Computed values

Within LDA, CuScCl4 (I-4) (remark: doubtful) is found to have a hole effective mass (harmonic mean over directions) of 3.923 m_e.
Within r²SCAN+SOC, WC-type ZrS (biaxially strained by -2% in the (10-10) plane) is found to have a density of states N(E) averaged over approximately E_F ± 0.2 eV of 0.084 states/eV per atom, an energy difference ΔE with respect to the unstrained lattice of 13.02 meV atom⁻¹ and an avg. in-plane stress (+ = tension) of -5.970 GPa.
Within r2SCAN, ZnSiAs2 (R3m) (at 4.5 GPa) is found to have a unit-cell edge length a of 3.884 angstrom, a unit-cell parameter c of 18.91 angstrom, a density of 4.907 g/cm3, a mean nearest-neighbour (NN) spacing of 2.319 angstrom, a shortest Zn–X distance (X in the first shell) of 2.328 angstrom and a longest Zn–neighbour distance in the first coordination sphere of 2.460 angstrom. As measured, ZnSiAs2 (I-42d) at ambient pressure has a density of 4.69 g/cm³ (298 K, pycnometry).
Within rVV10, Nb2Se (P4/nmm) is found to have a volume of 19.8 Å^3/atom. When Nb2Se (C2/m) is measured, the volume is 18.51 Å³/atom (diffraction).
SrBePH (P3m1) (keeping the CaBePH lattice) was studied in r2SCAN (remark: without LO-TO splitting), where its top zone-centre optical mode equals 1540 cm⁻¹.
Sn3Ge5 (Cm) (+3% biaxial strain in the (001) plane, other dimensions held) was studied in r2SCAN, where its density of states N(E) averaged over approximately E_F ± 0.2 eV equals 0.050 states/eV per atom, its energy difference ΔE with respect to the unstrained lattice equals 19.60 meV atom⁻¹ and its avg. in-plane stress (+ = tension) equals 3.564 GPa.
Within PBEsol, BiTeF (P63mc) is found to have a total (electronic + ionic) dielectric constant of 31.4.
TiCo2Al3 (P4/mmm) was studied in LDA, where its density of states N(E) averaged over approximately E_F ± 0.4 eV equals 0.625 states/eV per atom.
BaCdPt2Ga (I-4m2) was studied in r2SCAN, where its density of states N(E) averaged over approximately E_F ± 0.2 eV equals 0.464 states/eV per atom.
Within PBEsol, Pt4Al3Ge (Pm) is found to have a density of 12.32 g/cm3, a mean nearest-neighbour (NN) spacing of 2.510 angstrom, a unit-cell edge length a of 5.533 angstrom, a b lattice parameter of 3.771 angstrom, a unit-cell parameter c of 6.033 angstrom and a ∠(a, c) of the conventional cell of 90.28 deg.
Within PBEsol on HSE06 bands with spin–orbit coupling, AlTe (R-3m) (-1.5% biaxial strain in the (0001) plane) is found to have an electron mobility averaged over all directions at room temperature of 109.9 cm2/V·s, an average in-plane electron mobility at room temperature (strain plane) of 81.69 cm2/V·s, a 300 K electron mobility, perpendicular to the plane of strain of 166.2 cm2/V·s, an isotropically averaged hole mobility (T = 300 K) of 178.5 cm2/V·s, a 300 K average hole mobility in the plane of the applied strain of 74.62 cm2/V·s and a hole mobility μ_h normal to the plane of strain at room temperature of 386.2 cm2/V·s.
Within DD-RSH-CAM, Ir4SbAs3Se4 (R3) is found to have a computed band gap of 1.89 eV.
SrPb2SnO (P4/mmm) was studied in vdW-DF-cx (remark: without LO-TO splitting), where its top zone-centre optical mode equals 342 cm⁻¹.
Within r2SCAN, Hf2MoCu (P4/mmm) is found to have a volume of 17.5 Å^3/atom.
Within HSE06, Ni3Zn2Al (Cmmm) (remark: without LO-TO splitting) is found to have a top zone-centre optical mode of 325 cm⁻¹.
Within r²SCAN-L, CaZr2Ni2 (I4/mmm) is found to have a density of states N(E) averaged over approximately E_F ± 0.2 eV of 0.576 states/eV per atom.
Within HSE06, CsNa2SbSe2S2 (Fmm2) (remark: doubtful: it includes the strain energy of another functional's geometry) is found to have a ΔE_mix vs. I-42m CsNa2SbSe4 and I-42m CsNa2SbS4 of 2.525 meV atom⁻¹.
Within HSE06, CaLa2TiO6 (C2/m) is found to have a density of 5.663 g/cm3, a mean nearest-neighbour (NN) spacing of 2.070 angstrom, a unit-cell edge length a of 9.890 angstrom, a b lattice parameter of 5.711 angstrom, a unit-cell parameter c of 5.756 angstrom and a ∠(a, c) of the conventional cell of 123.6 deg.
BeZn3S4 (P-43m) was studied in WC, where its computed band gap equals 2.65 eV.
CN6O (Pnma) (at 8 GPa) was studied in SCAN+rVV10, where its computed minimum direct band gap equals 3.639 eV.
Within SOGGA, Sr2Hf3O8 (C2/m) is found to have an average ε_∞ of 3.797 and a directionally averaged long-wavelength refractive index of 1.948.
Within AM05, NaLi2F3 (Immm) is found to have an average electron effective mass of 0.67 m_e.
Within r2SCAN, FrK4Br5 (Immm) (uniaxial strain ∥ [010]: +3.6%, transverse dimensions constant) is found to have a computed minimum direct band gap of 4.689 eV.
Within r²SCAN+SOC, TiAl6 (C2/m) is found to have a density of states N(E) averaged over approximately E_F ± 0.2 eV of 0.616 states/eV per atom.